{"compound": "HfSnO4", "space_group": "Cmmm", "method": "PBE", "frequency of the lowest Γ-point optical mode (negative values denote imaginary frequencies) [cm⁻¹]": 117.2, "average ε∞": 4.527, "static refractive index n(0) averaged over directions": 2.128}
{"compound": "B1 Ga2 In1 N4", "space_group": "P3m1", "method": "r²SCAN", "E_form [eV/atom]": -0.26}
{"compound": "ordered Cs0.5Li0.5NbSe3", "space_group": "R32", "method": "PBE", "mean atomic volume [Å³ per atom]": 25.4}
{"compound": "Sb2 Se1 Te2", "system": "two-dimensional (2D) nanosheet, biaxial in-plane strain ε = +4.8%", "method": "PW91", "frequency of the lowest Γ-point optical mode (negative values denote imaginary frequencies) [cm⁻¹]": 39.76}
{"compound": "ordered TlBr0.5Cl0.5", "space_group": "P4/mmm", "method": "PBEsol", "density [g/cm³]": 7.656, "mean nearest-neighbour (NN) spacing [Å]": 3.330, "cell length a [Å]": 5.432, "c-axis length [Å]": 3.852, "mean bond length between the Tl site and its 8 nearest neighbours [Å]": 3.330}
{"compound": "Ag1 Cu1 In1 Sn1", "space_group": "Pm", "method": "SCAN", "remark": "doubtful: it includes the strain energy of another functional's geometry", "E_form [eV/atom]": 0.08}
{"compound": "TaW7N8", "space_group": "Fmm2", "system": "on the lattice of TaNb7N8", "method": "LAK", "theoretical VBM–CBM gap [eV]": 0.00}
{"compound": "ordered Ge1.5Si0.5C", "space_group": "P3m1", "system": "under an applied pressure of 1 GPa", "method": "GFN1-xTB (tight binding)", "DOS within ~0.2 eV of EF [states/eV per atom]": 0.319}
{"compound": "Fe1 W1", "space_group": "Cmmm", "system": "-2% axial strain in the [001] direction", "method": "PBEsol", "mean atomic volume [Å³ per atom]": 13.2}
{"compound": "Ga6 N5 P1", "space_group": "Cm", "system": "+4.5% axial strain in the [010] direction", "method": "MACE-MPA-0 (machine-learned potential)", "strain energy per atom [meV atom⁻¹]": 13.59, "tension-positive uniaxial stress [GPa]": 7.200}
{"compound": "Al8 Ni4 Y1", "space_group": "I4/mmm", "method": "PET-OMat-S (machine-learned potential)", "remark": "without LO-TO splitting", "highest-frequency Γ mode without LO–TO splitting [cm⁻¹]": 396}
{"compound": "Hf1 O6 Ru1 Sr2", "space_group": "I4/m", "system": "at the lattice parameters of Sr2TiRuO6", "method": "optB86b-vdW", "DOS within ~0.2 eV of EF [states/eV per atom]": 0.263, "degree of spin polarisation around EF [%]": -84.19, "maximum site-projected spin moment [μ_B]": 1.365}
{"compound": "Al7 P3 Sb4", "space_group": "R3m", "method": "PW91", "mean atomic volume [Å³ per atom]": 26.3}
{"compound": "Nb6PbGe", "space_group": "P-6m2", "method": "SevenNet-0 (machine-learned potential)", "remark": "without LO-TO splitting", "highest-frequency Γ mode without LO–TO splitting [cm⁻¹]": 183}
{"compound": "hcp In", "space_group": "P6_3/mmc", "method": "optB88-vdW", "remark": "without LO-TO splitting", "highest-frequency Γ mode without LO–TO splitting [cm⁻¹]": 109}
{"compound": "Mo1 Ni1 Si2 Zr1", "space_group": "I-4m2", "method": "revPBE", "remark": "doubtful: it includes the strain energy of another functional's geometry", "E_form [eV/atom]": -0.47}
{"compound": "BiNbO4", "space_group": "P-4m2", "method": "PBE", "mh* (harmonic average over directions) [m_e]": 0.678}
{"compound": "Cd2Mg6S5Se3", "space_group": "P3m1", "system": "+3% biaxial strain in the (0001) plane, other dimensions held", "method": "PBEsol", "mh* (harmonic average over directions) [m_e]": 0.444, "strain energy per atom [meV atom⁻¹]": 15.78, "half-trace of the in-plane stress tensor (compression negative) [GPa]": 3.368}
{"compound": "Ag2 Cd1 Cl6 Mn1", "space_group": "R3", "method": "HSE03", "theoretical VBM–CBM gap [eV]": 3.17}
{"compound": "ordered In0.75Al0.25P0.75As0.25", "space_group": "P3m1", "system": "-0.75% axial strain in the [0001] direction", "method": "PBEsol", "mh* (harmonic average over directions) [m_e]": 0.164, "strain energy per atom [meV atom⁻¹]": 0.524, "tension-positive uniaxial stress [GPa]": -0.891}
{"compound": "ordered HfS0.5Se1.5", "space_group": "P-3m1", "system": "biaxial ε∥ = -1%, (0001) plane", "method": "LDA", "theoretical VBM–CBM gap [eV]": 0.00, "experiment": "unstrained HfS0.5Se1.5 (alloy, P-3m1): band gap = 1.35 eV (300 K, optical absorption edge)"}
{"compound": "ordered Hf0.5Zr0.5N", "space_group": "R-3m", "system": "biaxial ε∥ = -1.5%, (0001) plane", "method": "PW91", "mean atomic volume [Å³ per atom]": 11.8}
{"compound": "B2 CoAl", "system": "under uniaxial strain of +4.5% in the [111] direction, other dimensions fixed", "method": "PBEsol", "frequency of the lowest Γ-point optical mode (negative values denote imaginary frequencies) [cm⁻¹]": 276.1}
{"compound": "Ta2W3CN4", "space_group": "I4/mmm", "method": "PBEsol", "mean atomic volume [Å³ per atom]": 10.5}